{"compound": "tetragonal LiFeF₄", "space_group": "I4̄", "method": "PBEsol+U", "total magnetic moment per atom [μB/atom]": 0.8}
{"compound": "cubic CoMn₇", "space_group": "Fm3̄m", "method": "PBEsol+SOC", "remark": "doubtful", "total magnetic moment per atom [μB/atom]": 0.0}
{"compound": "tetragonal Co₂B", "space_group": "I4/mcm", "system": "+1.6% (001) biaxial strain, out-of-plane dimension fixed", "method": "LDA", "total magnetic moment per atom [μB/atom]": 0.6, "observed": "unstrained Co2B (I4/mcm): saturation moment per atom 0.507 μB (printed per 3d atom)"}
{"compound": "monoclinic Sr₂MnPbTe₄", "space_group": "P2/m", "system": "using the Sr₂CaPbTe₄ cell parameters", "method": "optB88-vdW", "total magnetic moment per atom [μB/atom]": 0.6}
{"compound": "cubic Mn₂CoAl", "space_group": "F4̄3m", "method": "HSE06", "remark": "doubtful: the run may have ended in a false, metastable or unconverged electronic or spin state", "total magnetic moment per atom [μB/atom]": 2.1, "observed": "saturation moment per atom 0.5 μB (inverse Heusler)"}
{"compound": "AlB2-type MnB2", "space_group": "P6/mmm", "system": "+1.5% uniaxial strain along [1-100], other dimensions held", "method": "r2SCAN", "total magnetic moment per atom [μB/atom]": 0.0, "observed": "unstrained MnB2 (P6/mmm): saturation moment per atom 0.19 μB (per Mn atom, corrected for Mn3B4 impurity)"}
{"compound": "B2 NiMn", "space_group": "Pm-3m", "method": "LDA (VWN)", "total magnetic moment per atom [μB/atom]": 2.2}
{"compound": "half-Heusler VCoSb", "system": "at a pressure of 2.5 GPa", "method": "LDA", "total magnetic moment per atom [μB/atom]": 0.3, "observed": "VCoSb (C1b, F-43m) at ambient pressure: saturation moment per atom 0.06 μB (annealed at 850 C, weak itinerant ferromagnet, static magnetization)"}
{"compound": "monoclinic VF₂Cl₂", "space_group": "P2/c", "system": "at a pressure of 6 GPa", "method": "HSE06+D3(BJ)", "total magnetic moment per atom [μB/atom]": 0.2}
{"compound": "orthorhombic WCo₂", "space_group": "Immm", "method": "AM05", "total magnetic moment per atom [μB/atom]": 0.2}
{"compound": "rhombohedral BiFeO₃", "system": "ε_biax = -2% in the (101̄0) plane", "method": "PBEsol", "total magnetic moment per atom [μB/atom]": 0.0, "observed": "BiFeO3 (perovskite): saturation moment per atom 0.01 μB (in a saturating field, 5 K, weak ferromagnetism of canted antiferromagnet, epitaxial film, SQUID magnetometry)"}
{"compound": "hexagonal Mo₂Co₃Cu", "space_group": "P6̄m2", "method": "r2SCAN", "remark": "doubtful: two programs disagree under PBEsol", "total magnetic moment per atom [μB/atom]": 0.7}
{"compound": "triclinic CuSeO₃", "space_group": "P1̄", "system": "at a pressure of 6 GPa", "method": "HSE03", "remark": "not the ground state", "total magnetic moment per atom [μB/atom]": 0.2, "observed": "CuSeO3 (Pnma) at ambient pressure: saturation moment per atom 0.16 μB (powder, SQUID magnetometry in 1 T)"}
{"compound": "tetragonal ScZrCoZn", "space_group": "P4mm", "system": "strained +4.5% in shear between [001] and [100]", "method": "PBEsol+SOC", "total magnetic moment per atom [μB/atom]": 0.1}
{"compound": "tetragonal Co₄Ga₃Ge", "space_group": "P4/mmm", "system": "uniaxial [110] strain of +0.5%", "method": "PBEsol", "total magnetic moment per atom [μB/atom]": 0.2}
{"compound": "BaRhAsO6", "space_group": "P312", "system": "on the lattice of BaRhSbO6", "method": "optPBE-vdW", "total magnetic moment per atom [μB/atom]": 0.2}
{"compound": "hcp Co", "space_group": "P63/mmc", "system": "+2% uniaxial strain along [1-100]", "method": "PBEsol", "total magnetic moment per atom [μB/atom]": 1.6, "observed": "unstrained Co (P63/mmc): saturation moment per atom 1.72 μB (single crystal, Magnetization curves down to 2.4 K)"}
{"compound": "cubic Gd₃GaC", "space_group": "Pm3̄m", "method": "WC", "total magnetic moment per atom [μB/atom]": 4.3}
{"compound": "cubic FeCo₂Pb", "space_group": "Fm3̄m", "method": "PBEsol", "total magnetic moment per atom [μB/atom]": 1.4}
{"compound": "cubic Ta₃Ni", "space_group": "Pm3̄n", "system": "using the V₃Ni cell parameters", "method": "r2SCAN", "total magnetic moment per atom [μB/atom]": 0.0}
{"compound": "triclinic MnPtO₄", "space_group": "P1̄", "method": "optB88-vdW", "total magnetic moment per atom [μB/atom]": 0.0}
{"compound": "tetragonal V₂RhSi₂", "space_group": "P4/mbm", "system": "using the Ti₂RhSi₂ cell parameters", "method": "WC", "total magnetic moment per atom [μB/atom]": 0.5}
{"compound": "orthorhombic CaFeOS", "space_group": "Cmc2₁", "method": "r²SCAN+rVV10", "total magnetic moment per atom [μB/atom]": 0.0}
{"compound": "Fe3Ge", "space_group": "Pm-3m", "method": "mBEEF", "total magnetic moment per atom [μB/atom]": 1.9, "observed": "saturation moment per atom 1.65 μB (cubic L1_2 (ε1), 0 K)"}